Simulation summary

Q: What does DFT-PBEsol give for Al₃Cr₄Hf (space group P4/mmm)?
A: The transverse speed of sound in a polycrystal is 3.600 km/s and the elastic Debye temperature is 488.6 K.

Task: estimate the hybrid DFT (HSE06) result for Al₂Ru (space group Pnma).
Answer: transverse speed of sound in a polycrystal 3.860 km/s and elastic Debye temperature 534.5 K
Measurements on Al2Ru (orthorhombic TiSi2 type, Fddd) find a Debye temperature of 520 K (ceramic, from elastic constants, ultrasonic pulse echo).

Task: estimate the DFT-PBEsol result for CoTa₄W₅ (space group P4/mmm).
Answer: transverse speed of sound in a polycrystal 2.258 km/s and elastic Debye temperature 300.6 K

Task: estimate the DFT-PBEsol result for FNiO₃Sr₂ (space group P4/nmm).
Answer: transverse speed of sound in a polycrystal 3.129 km/s and elastic Debye temperature 441.9 K

Q: What does DFT-PBEsol give for Mn₃W₄ (space group R3̄m)?
A: The transverse speed of sound in a polycrystal is 2.739 km/s and the elastic Debye temperature is 380.6 K.

Q: What does Stillinger-Weber (force field) give for CdHg₂Se₂Te₃Zn₂ (space group P1) (P1 ordering, 59% unlike pairs)?
A: The transverse speed of sound in a polycrystal is 1.765 km/s and the elastic Debye temperature is 191.1 K.

Task: estimate the DFT (r2SCAN) result for Bi₂CoO₆ (space group P3̄1m).
Answer: transverse speed of sound in a polycrystal 2.291 km/s and elastic Debye temperature 329.6 K

Task: estimate the DFT-PBEsol result for In₄MnRh₂ (space group P4/mmm).
Answer: transverse speed of sound in a polycrystal 2.134 km/s and elastic Debye temperature 271.4 K

Q: What does HISS give for Al₂O₅Si (space group Cmcm)?
A: The transverse speed of sound in a polycrystal is 6.029 km/s and the elastic Debye temperature is 958.9 K.
Measurements on Al2O5Si (Pnma) find a Debye temperature of 900 K (calorimetric, adiabatic calorimetry below about 20 K). Measurements on Al2O5Si (Pnnm) find a transverse speed of sound of 5.65 km/s (Voigt average of Brillouin elastic constants of Vaughan and Weidner).

Task: estimate the DFT-PBEsol result for PdGeS (space group Pca21).
Answer: transverse speed of sound in a polycrystal 3.005 km/s and elastic Debye temperature 389.9 K

Task: estimate the DFT-PBEsol result for CuBS2 (space group P21).
Answer: transverse speed of sound in a polycrystal 3.244 km/s and elastic Debye temperature 434.2 K

Task: estimate the MACE-MPA-0 (machine-learned potential) result for C₄Nb₂TaW (space group R3̄m) (R3̄m ordering, 20% unlike pairs).
Answer: transverse speed of sound in a polycrystal 2.679 km/s and elastic Debye temperature 404.1 K

Task: estimate the DFT-PBEsol result for AgMnPSr (space group P4/nmm).
Answer: transverse speed of sound in a polycrystal 2.148 km/s and elastic Debye temperature 265.2 K

Task: estimate the DFT (r2SCAN) result for Ni5Mn2Sb (space group I4/mmm).
Answer: transverse speed of sound in a polycrystal 3.045 km/s and elastic Debye temperature 439.1 K

Task: estimate the PET-MAD-S 1.6 (machine-learned potential) result for GaRu₂V (space group P4₂/mmc).
Answer: transverse speed of sound in a polycrystal 3.084 km/s and elastic Debye temperature 431.5 K

Task: estimate the DFT (r2SCAN) result for CaCl₆Cr (space group R3̄).
Answer: transverse speed of sound in a polycrystal 2.230 km/s and elastic Debye temperature 256.7 K

Q: What does PET-MAD-S 1.6 (machine-learned potential) give for Nb₂TaW₅ (space group Amm2)?
A: The transverse speed of sound in a polycrystal is 2.268 km/s and the elastic Debye temperature is 295.4 K.

Q: What does SevenNet-l3i5 (machine-learned potential) give for AgAlGaNaO₄ (space group C2)?
A: The transverse speed of sound in a polycrystal is 2.608 km/s and the elastic Debye temperature is 367.7 K.

Task: estimate the DFT-PBEsol result for TaMoCo8Al2 (space group P3m1).
Answer: transverse speed of sound in a polycrystal 3.157 km/s and elastic Debye temperature 464.4 K

Q: What does DFT-PBEsol give for CrPt (space group Pmma) (with the lattice vectors of VPt)?
A: The transverse speed of sound in a polycrystal is 2.872 km/s and the elastic Debye temperature is 396.8 K.

Q: What does HSE03 give for NiRu₃ (space group Imm2)?
A: The transverse speed of sound in a polycrystal is 3.568 km/s and the elastic Debye temperature is 508.9 K.

Q: What does PET-OMat-S (machine-learned potential) give for NaSbTe₂ (space group P1) (P1 ordering, 58% unlike pairs)?
A: The transverse speed of sound in a polycrystal is 1.484 km/s and the elastic Debye temperature is 151.9 K.

Q: What does hybrid DFT (HSE06) give for PtPd3 (space group Cmmm)?
A: The transverse speed of sound in a polycrystal is 1.686 km/s and the elastic Debye temperature is 231.1 K.

Task: estimate the SG4 result for TiRhPtCu (space group Pmmm).
Answer: transverse speed of sound in a polycrystal 2.949 km/s and elastic Debye temperature 410.8 K